Computed values

| Compound | Space group | Case | Method | Remark | Result | observed |
|---|---|---|---|---|---|---|
| Au4PdSc | C2/m | (010) surface plane, t_film = 4.3 Å | PET-OMAD-S (machine-learned potential) | - | surface formation energy 1.4 J/m^2 | - |
| TiTa2O6 | P4_2/mnm | neutral vacancy on the Ti sublattice (V_Ti), vs. pure elements, 36 atoms/cell | MACE-MPA-0 (machine-learned potential) | - | formation energy 1.3 eV | - |
| Au4Hf2ZrSn4 | Fmm2 | In substituting for Sn (site 1 of 2), 1 in 12 | PET-MAD-S 1.6 (machine-learned potential) | - | substitution energy 0.2 eV | - |
| magnesium zirconate (MgZrO3) | R-3 | (11-20) surface plane, t_film = 10.7 Å | r2SCAN+SOC | - | IP 6.6 eV | - |
| Rb5Cl4I | C2/m | (100) surface, 6.8 Å film | LAK | - | IP 5.3 eV | - |
| NbTi3 | Amm2 | (010) surface plane, t_film = 4.7 Å | vdW-DF-cx | - | electron work function 2.8 eV | - |
| Pd3Fe | R-3m | - | SevenNet-l3i5 (machine-learned potential) | - | formation energy from the elements -0.1 eV per atom | Pd3Fe (Pm-3m): formation enthalpy -63.99 kJ/mol (high-temperature direct synthesis calorimetry) |
| OsKOBr4 | C2/m | 2D sheet, layer count 1 | rVV10 | doubtful | DOS within ~0.2 eV of EF 1.070 states/eV per atom; largest local magnetic moment (spin contribution) 0.000 Bohr magnetons | - |
| NiCrGe | Cmcm | neutral O interstitial (O_i), vs. pure elements, 24 atoms/cell | r2SCAN | - | formation energy -0.1 eV | - |
| SrLa2O4 | Cmcm | S substituting for O (next to 2 La and 2 Sr), 1 in 16 | DD-r2SCANH | - | calculated widest band gap in the vicinity of the Fermi level 4.575 eV; calculated occupied-unoccupied gap 4.575 eV | - |
| YbRu2Ge2 | I4/mmm | neutral Ge vacancy, 25-atom cell | HSE12s | doubtful | DOS within ~0.4 eV of EF 0.378 states/eV per atom | - |
| Zn2GeSi2O8 | C2/m | neutral vacancy on the O sublattice (V_O) (next to 3 Si and 1 Zn), calculated in a cell of 39 atoms | SOGGA11-X | - | calculated widest band gap in the vicinity of the Fermi level 5.120 eV; calculated occupied-unoccupied gap 5.120 eV | - |
| cobalt disulfide (CoS2) | Pa-3 | - | PBEsol | - | formation energy from the elements -0.5 eV per atom | formation enthalpy -140.2 kJ/mol (cattierite, 298 K) |
| LaSrO4 | Cm | - | PBEsol | - | DOS within ~0.2 eV of EF 1.115 states/eV per atom | - |
| Sn2Ni2Sr2N | C2/m | (010) surface plane, t_film = 10.4 Å | HSE06 | - | DOS within ~0.2 eV of EF 0.304 states/eV per atom | - |
| SrBa2Cl6 | Immm | (110) surface plane, t_film = 8.2 Å | PET-OMat-S (machine-learned potential) | - | surface formation energy 0.2 J/m^2 | - |
| NiPdLa4 | P4/mcc | - | HSE03 | - | DOS within ~0.4 eV of EF 0.974 states/eV per atom | - |
| GaNiHf | P-62m | (10-10) surface plane, t_film = 11.8 Å | HSE06 | - | calculated E_gap 0.0 eV | - |
| Cu2Ag | Cm | substitutional Zn impurity at the Cu site (Zn_Cu) (site 3 of 6), 1/24 substitution | vdW-DF2 | - | DOS within ~0.4 eV of EF 0.288 states/eV per atom | - |
| ZnNi2La2 | C2/m | - | HSE12 | - | DOS within ~0.4 eV of EF 0.482 states/eV per atom | - |
| LiTaIrAl | F-43m | (110) surface, 10.8 Å film | r2SCAN+SOC | doubtful: it includes the strain energy of another functional's geometry | surface formation energy 2.5 J/m^2 | - |
| Y8C2SeS3 | C2/m | - | PET-OMAD-S (machine-learned potential) | - | G_VRH 43.49 GPa; E_Hill 109.1 GPa; highest Γ-point phonon frequency of the simulation cell 451.9 cm⁻¹; enthalpy of mixing ΔH_mix from the Cmmm end members Y4CS2 and Y4CSe2 3.589 meV atom⁻¹; ν_VRH 0.255; longitudinal sound velocity vl (polycrystalline) 5.252 km/s | - |
| RuCoNi | I4mm | (100) surface, 10.2 Å film | r2SCAN | - | DOS within ~0.2 eV of EF 0.969 states/eV per atom; spin polarisation near the Fermi level -23.52 %; largest local magnetic moment (spin contribution) 2.118 Bohr magnetons | - |
| FrCuO | Cmcm | (100) surface, 15.2 Å film | MS0 | - | IP 2.4 eV | - |
| Pt5Fe3 | P2/m | substitutional Al impurity at the Pt site (Al_Pt) (site 4 of 4), 1/20 substitution | PBEsol | - | lattice constant a 5.400 Å; b-axis length 3.782 Å; c-axis length 5.414 Å; mean dopant-site bond length (CN = 12) 2.680 Å; change in cell volume per atom -0.410 % | - |
| NbTaCAs | P-3m1 | substitutional Si impurity at the As site (Si_As), 1/8 substitution | r2SCAN+SOC | - | DOS within ~0.4 eV of EF 0.308 states/eV per atom | - |
| Rh2Ni | Pmmn | (010) surface, 9.2 Å film | PBEsol+DMFT | - | maximum PM-phase persistent d-shell moment 0.464 Bohr magnetons; largest instantaneous d-shell magnetic moment 1.332 Bohr magnetons; quasiparticle mass renormalization 1.639 | - |
| ZrTiAu6 | C2/m | - | PBEsol | - | DOS within ~0.4 eV of EF 0.611 states/eV per atom | - |
| ordered Ge2.5Si1.5C3 | Cm | substitutional P impurity at the Ge site (P_Ge) (site 5 of 5), 1/20 substitution | LDA | doubtful: it includes the strain energy of another functional's geometry | substitution energy 0.2 eV | - |
| VZrN2 | P3m1 | substitutional Nb impurity at the Zr site (Nb_Zr) (site 1 of 3), x_Nb = 16.7% | r2SCAN | - | DOS within ~0.4 eV of EF 0.582 states/eV per atom | - |
| tin(II) chloride (SnCl2) | C2/m | - | LDA | - | atomic volume 25 A^3/atom | SnCl2 (Pnma): volume 26.49 Å³/atom (diffraction) |
| Pd2Pt2WMo | Pmm2 | - | PBEsol | - | DOS within ~0.4 eV of EF 0.573 states/eV per atom | - |